With evGW0, we obtain for wolframite-type scandium niobate a computed band gap of 5.79 eV. As measured, ScNbO4 (P2/c) has a band gap of 4.8 eV (monoclinic wolframite-type, powder, UV-vis diffuse reflectance).
With r²SCAN+U, we obtain for F₁₁Li₄OV₃ [P1] a magnetic moment of 0.00 μB/atom.